DFT results

We ran GGA-PBEsol on a sheet of Al4SSe2Te (uniaxial strain of +4% in the sheet plane, transverse to the shortest primitive vector) and found that its computed E_g^dir is 1.574 eV.
When lead metastannate in Amm2 is calculated with HSE, the computed E_g^dir is 3.315 eV. In experiments on PbSnO3 (Fd-3m), the band gap is 2.8 eV (powder, UV-vis diffuse reflectance).
When AlLu4NbO10 in Cc is calculated with HSE03, the computed E_g^dir is 4.853 eV.
We ran r2SCAN+rVV10 on As2Ga4PSb in Pmm2 and found that its computed E_g^dir is 0.702 eV.
When AlInN2 in P3m1 is calculated with HSE, the computed E_g^dir is 1.920 eV. In the lab, Al0.5In0.5N (alloy, wurtzite, P63mc) shows an optical gap of 2.56 eV (film, sputtered on sapphire, degenerate n-type 10^20-10^21 cm-3, Burstein-Moss shifted).
We ran HSE on C40 tungsten silicide (biaxially strained by -3.6% in the (0001) plane, cell otherwise fixed) and found that its computed E_g^dir is 1.205 eV.
We ran r²SCAN on AgGaMg2Se4 in Pmn21 and found that its computed E_g^dir is 2.063 eV.
When AlAs3Ga2 in I-4m2 is calculated with HSE06@PBE, the computed E_g^dir is 1.630 eV.
We ran GGA-PBEsol on AlAsInSb in P3m1 (remark: doubtful: the gap is so narrow that the bands may be crossed or inverted) and found that its computed E_g^dir is 0.024 eV.
When Al2InN4Sc in I-4 is calculated with GW (G0W0 from PBE), the computed E_g^dir is 3.844 eV.
When HfO4Sn in I41/a is calculated with optB88-vdW, the computed E_g^dir is 3.128 eV.
We ran r²SCAN on Cu2S4TiZn in Pmn21 and found that its computed E_g^dir is 1.105 eV.